Simulation summary

Task: estimate the DFT (r2SCAN) result for K2Pt4B in No. 139.
Answer: volume 23.1 Å³ per atom

Task: estimate the DFT (PBE) result for W3Be in No. 223.
Answer: formation energy 0.13 eV per atom

Q: What does r²SCAN+rVV10 give for Tl2CuBeCl6 in No. 11?
A: The calculated band gap is 1.13 eV.

Q: What does DFT (r2SCAN) give for LiAgS in No. 67?
A: The volume is 19.0 Å³ per atom.

Q: What does HSEsol give for Sr3Zr3Se2S4 in No. 189?
A: The formation energy is -1.88 eV per atom.

Q: What does r²SCAN+rVV10 give for Rb3Mg2PbBi3 in No. 67?
A: The formation energy is -0.50 eV per atom.

Task: estimate the DFT (r2SCAN) result for RbPbY4Te4 in R-3m.
Answer: bulk modulus 43 GPa

Q: What does hybrid DFT (HSE06) give for RbTaS3 in No. 62?
A: The calculated least direct gap is 1.88 eV.

Q: What does HSEsol give for BeGa2S4 in No. 111?
A: The volume is 18.5 Å³ per atom.

Q: What does DFT (PBE) give for PtIrF8 in No. 5?
A: The largest atomic moment is 0.43 μB, the magnetisation is 0.08 T, the size of the spin polarisation at Fermi level is 100 % and the lead of parallel spins over the best other order is 1 meV per magnetic atom.

Q: What does r²SCAN+rVV10 give for RbAuTe in No. 51?
A: The magnetic moment is 0.00 μB per atom.

Task: estimate the DFT (r2SCAN) result for Sr3Si2O7 in No. 139.
Answer: density 5.39 g/cm³, energy above competing phases 250 meV/atom and cohesive energy 5.92 eV/atom

Q: What does DFT (PBE) give for PrSI in No. 14 (remark: 4f moments left out)?
A: The magnetic moment is 0.00 μB per atom.

Task: estimate the DFT (r2SCAN) result for Na5Ti3O8 in No. 22.
Answer: calculated band gap 0.18 eV

Task: estimate the DFT (PBE) result for LuUAl4 in F-43m.
Answer: formation energy -0.23 eV per atom

In the lab, Na3CoO3 (P-1) shows a volume of 13.78 Å³/atom (diffraction).
Task: estimate the DFT (r2SCAN) result for Na3CoO3 in No. 2.
Answer: volume 13.5 Å³ per atom

Q: What does DFT (r2SCAN) give for tetragonal lithium indium oxide?
A: The density is 5.86 g/cm³, the energy above competing phases is -44 meV/atom and the cohesive energy is 4.36 eV/atom.

Q: What does DFT (r2SCAN) give for ThCr2Si2-type LaNi2As2?
A: The bulk modulus is 92 GPa.

Task: estimate the r²SCAN+rVV10 result for Cs2Ba3Cu2Sb2S10 in No. 12.
Answer: magnetic moment 0.00 μB per atom

Q: What does DFT (r2SCAN) give for CsEuTa2O7 in P4/mmm?
A: The formation energy is -3.03 eV per atom.

Task: estimate the r²SCAN+U result for YMoF6 in No. 225.
Answer: volume 18.9 Å³ per atom

Task: estimate the DFT (r2SCAN) result for Heusler Pd2TiAl in No. 225.
Answer: magnetic moment 0.00 μB per atom

Task: estimate the DFT (r2SCAN) result for Ba2NdZn6 in No. 74.
Answer: volume 24.1 Å³ per atom

Task: estimate the DFT (r2SCAN) result for K2NaAlH5 in No. 12.
Answer: volume 14.8 Å³ per atom

Task: estimate the r²SCAN+U result for Ba4Co6O13 in No. 217.
Answer: formation energy -1.80 eV per atom

Task: estimate the DFT (PBE) result for Cs2KCl in No. 122.
Answer: formation energy -0.90 eV per atom

Task: estimate the DFT (PBE) result for rubidium hexafluorotantalate (RbTaF6) in No. 182.
Answer: calculated band gap 6.55 eV

Task: estimate the PET-OMAD result for BaCu2O2 in I41/amd.
Answer: rise of pressure for each kelvin at fixed volume and 300 K by a learned potential 2.21 MPa/K

Q: What does DFT (r2SCAN) give for MnFeP in No. 6?
A: The formation energy is -0.37 eV per atom.

Task: estimate the DFT (r2SCAN) result for Ce2B3C5 in No. 38.
Answer: density 5.72 g/cm³, energy above competing phases 101 meV/atom, cohesive energy 6.79 eV/atom and states at Fermi level 0.41 per eV per atom

Task: estimate the r²SCAN+U result for iron dioxide (FeO2) in No. 205.
Answer: density 5.02 g/cm³ and energy above competing phases 328 meV/atom

Q: What does DFT (r2SCAN) give for CuCoMn2Se4 in No. 82?
A: The formation energy is -0.58 eV per atom.